formula  space group  observed  theory  bulk modulus [GPa]
Sn4As3P  Pm-3m  -  GGA-PBE  66
AlGa3PAs2Sb  Cm  -  GFN1-xTB (tight binding)  61
La2SbBi  R-3m  -  PET-OMat-S (machine-learned potential)  48
Fe2PtPd  Pmmm  -  EAM (force field)  187
TiSnO4  I-4m2  -  GGA-PBE  165
Au2Pb  I41/amd  -  GGA-PBEsol  106
Mn (manganese)  Fm-3m  Mn (α, I-43m): bulk modulus 120 GPa  MEAM (force field)  136
In3AlGa2S3Se3  Cm  -  PET-OMat-S+D3(BJ) (machine-learned potential)  30
In4GaAlAsP5  Cm  -  PET-OMAD-S (machine-learned potential)  68
ScTaC2  R-3m  -  PET-OMat-S (machine-learned potential)  231
GaAl4P4As  R3m  -  GGA-PBEsol  83
Cs2PbCdBr3Cl3  Pmmm  -  SevenNet-0 (machine-learned potential)  25
In5PAs4  I-4m2  -  GGA-PBEsol  58
BaSrHfTiO6  Pmmm  -  GGA-PBEsol  177
SnGeO4  Cmmm  -  GGA-PBEsol  211
Mg3SeO6  R-3  -  MACE-MPA-0+D3(BJ) (machine-learned potential)  141
Pt3CuAl4  R3  -  PET-OMAD-S (machine-learned potential)  165
Ga3Sc2AlPN5  P3  -  MACE-MPA-0 (machine-learned potential)  102
Zn2SO  P-4m2  -  PET-OMAD-S+D3(BJ) (machine-learned potential)  107
ZrWN2O2  Pc  -  GGA-PBE  169
c-boron arsenide  -  bulk modulus 148 GPa (cubic)  r²SCAN  142
zinc-blende gallium phosphide  -  bulk modulus 89 GPa (cubic)  GGA-PBEsol  85
IrCo3Si4  R3  -  r2SCAN+rVV10  255
Pt3Si2  Cmcm  -  PET-OMat-S (machine-learned potential)  203
Tl4InGa3Se8  P-42m  -  PET-OMAD-S (machine-learned potential)  30
K2Y2SO3  Pm  -  GGA-PBEsol  64
Sn5Si4Ge  R3m  -  PET-OMat-S (machine-learned potential)  47
HfTi4N5  Immm  -  PET-MAD-S 1.6 (machine-learned potential)  242
CsCl-type FeCo  -  bulk modulus 188 GPa (300 K)  MEAM (force field)  215
Cu2ClBr  Pmc21  -  SevenNet-0 (machine-learned potential)  57
Sb4S3Se3  Pm  -  PET-MAD-S 1.6+D3(BJ) (machine-learned potential)  23
Sc4InN5  I4/mmm  -  GGA-PBEsol  205